Measurements on NbC (Fm-3m) find a volume of 11.16 Å³/atom (diffraction).
Q: What does rSCAN give for rock-salt NbC in Fm-3m?
A: The average volume per atom is 11.1 Å^3/atom.

Q: What does PBE+D3(BJ) give for InGa3Se4 in P3m1 (-1% (0001) biaxial strain)?
A: The average volume per atom is 25.2 Å^3/atom.

Task: estimate the Stillinger-Weber (force field) result for Cd2HgSe3 in I-4m2.
Answer: average volume per atom 27.8 Å^3/atom

Task: estimate the MACE-MPA-0 (machine-learned potential) result for NbRu2IrO8 in Imm2 (under 5 GPa).
Answer: average volume per atom 11.1 Å^3/atom